First-principles data

## Cs2Au2HgBi2 (space group #12)
DFT-r2SCAN results
magnetic moment per atom: 0.00 μB per atom

## Cu3FeO3 (space group #38)
r2SCAN+U results
volume per atom: 10.8 Å³ per atom

## ThScAu2InSn (space group #115)
DFT-r2SCAN results
compression modulus: 96 GPa

## Sc4C3 (space group R-3m)
DFT-r2SCAN results
shear modulus: 60 GPa
Young's modulus: 150 GPa

## V3Co3GaGe2 (space group #189)
DFT-r2SCAN results
mass density: 7.71 g/cm^3
formation energy with respect to competing phases: 138 meV per atom
crystal binding energy relative to isolated atoms: 4.53 eV per atom
DOS at EF: 0.67 per eV per atom

## InAlSnO5 (space group #186)
r2SCAN+rVV10 results
volume per atom: 11.0 Å³ per atom

## PdF4 (space group C2)
r2SCAN+rVV10 results
volume per atom: 12.0 Å³ per atom
experiment: PdF4 (Fdd2): volume = 12.57 Å³/atom (diffraction)

## Mg3Co3In4 (space group #229), double counting: fixed, bands: pbesol, kelvin: 600
PBEsol+DMFT at 600 K with a fixed double counting results
magnetic-ion share of the DMFT DOS at the gap edge where that share is smaller (0 if gapless or if a wide band sets the gap): 0.00 %

## Ni8Ga7Ge (space group #146)
DFT-r2SCAN results
shear modulus: 78 GPa
Young's modulus: 203 GPa

## CoPd2ZrO6 (space group #8)
r2SCAN+U results
enthalpy of formation: -1.68 eV per atom

## VPt2Al3 (space group #164)
DFT-r2SCAN results
enthalpy of formation: -0.90 eV per atom

## Fe2VO4 (space group #11)
r2SCAN+U results
mass density: 4.89 g/cm^3

## LaHg2 (space group P6/mmm)
DFT-r2SCAN results
minimum plasma frequency over all directions: 4.13 eV
largest principal plasma frequency: 5.83 eV
ħω_p,a: 4.13 eV
plasma frequency ωp along b: 4.13 eV
ħω_p,c: 5.83 eV
rms Fermi velocity: 5.74 10⁵ m/s

## Li3MnO4 (space group P-43m)
r2SCAN+U results
enthalpy of formation: -1.96 eV per atom

## CoPd2TlH (space group #47)
DFT-r2SCAN results
enthalpy of formation: -0.01 eV per atom

## B1 MnO
DFT-r2SCAN results
shear modulus: 62 GPa
Young's modulus: 165 GPa
experiment: shear modulus = 69 GPa (rock salt, 280 K, Hill average of single-crystal constants, pulse ultrasonics), Young's modulus = 173 GPa (cubic, polycrystal, 293 K, isotropic average from single-crystal data)

## Ti2NiAl3 (space group #194)
DFT-r2SCAN results
magnetic moment per atom: 0.42 μB per atom

## In2SnS5 (space group #2)
r2SCAN+rVV10 results
mass density: 4.56 g/cm^3
crystal binding energy relative to isolated atoms: 3.68 eV per atom

## Ru2SiO6 (space group P42/mnm)
DFT-r2SCAN results
theoretical smallest direct gap: 0.58 eV

## DyMo4Fe8 (space group #139), (101) surface plane
DFT-r2SCAN results
surface formation energy: 2.51 J/m2

## rock-salt CaTe
diffusion Monte Carlo on cohesion (with LDA's fixed nodes, against r2SCAN+rVV10) results
change in cohesive energy on going from DFT to diffusion QMC: -0.24 eV per atom

## Y3NiBS7 (space group #173)
r2SCAN, with HSE06's ε∞ results
static relative permittivity: 14.4

## VCuSi2 (space group #139)
DFT-r2SCAN results
enthalpy of formation: -0.14 eV per atom

## Ba2GaO3 (space group #36)
DFT-r2SCAN results
enthalpy of formation: -2.46 eV per atom